| Crystal | Space group | Case | Theory | Remark | Result | lab value |
|---|---|---|---|---|---|---|
| A15 Nb3Te | - | rhenium-on-niobium substitution (Re_Nb), 1 out of 24 | r2SCAN | - | substitution energy 1.4 eV | - |
| AlZn7 | C2/m | - | r2SCAN+D3(BJ) | - | density of states within about 0.4 eV of the Fermi level 0.306 states/eV per atom | - |
| MoZnO4(001) surface | P2/c | 4.9 Å thick film | r2SCAN | - | surface energy 0.5 J/m2 | - |
| WTa2Zr2C5 | Cm | neutral zirconium vacancy (V_Zr) (site 1 of 2), 30-atom supercell, referenced to the pure elements | r2SCAN+rVV10 | - | defect formation energy 5.5 eV | - |
| Mg3Ni2Sr | P6/mmm | - | r2SCAN | - | volume 21 Å³/atom | - |
| Th3P4-type Np3As4 | I-43d | titanium-on-neptunium substitution (Ti_Np), 16.7% Ti substitution | r2SCAN | - | density of states within about 0.4 eV of the Fermi level 0.752 states/eV per atom; spin polarisation near the Fermi level 47.48 %; net spin moment of the cell 16.23 μB; largest spin moment on one atom 3.498 μB | - |
| ordered Sn1.5GeSi0.5N4 | Cm | neutral silicon-on-tin antisite (Si_Sn) (4-fold site), periodic cell with 28 atoms | HSE12 | - | calculated widest gap near the Fermi level 2.226 eV; calculated gap between filled and empty levels 2.226 eV | - |
| BaSe2 | C2/c | - | PBEsol | - | volume 32 Å³/atom | volume 33.10 Å³/atom (diffraction) |
| ordered In0.8Ga0.2As(100) surface | I-4 | 14.2 Å thick film | HISS | - | calculated band gap 1.4 eV | In0.8Ga0.2As (alloy, zinc blende, F-43m): band gap 0.56 eV (film, 77 K, photoluminescence) |
| Sr2In3GaO8 | R-3m | - | r2SCAN | - | elastic Debye temperature 319.2 K | - |
| Ti2TaNbC4 | P4mm | (110) surface, 11.0 Å film | GAM | - | work function 3.6 eV | - |
| TiW2Si2C5 | P3m1 | aluminum-on-silicon substitution (Al_Si) (site 2 of 2), 1 out of 8 | HSE06 | - | substitution energy -0.3 eV | - |
| Co2BaB2 | I4/mmm | - | vdW-DF-cx | - | density of states within about 0.4 eV of the Fermi level 0.413 states/eV per atom | - |
| Ga2Zn2SrBa2(11-20) surface | R-3m | 6.7 Å thick film | HSE06 | - | calculated band gap 0.0 eV | - |
| CsIBr2(11-20) surface | R-3m | 16.1 Å thick film | r2SCAN | - | ionization energy 6.1 eV | - |
| YScInN3 | P4/nmm | (001) surface, 13.9 Å film | HISS | doubtful: it includes the strain energy of another functional's geometry | surface energy 0.9 J/m2 | - |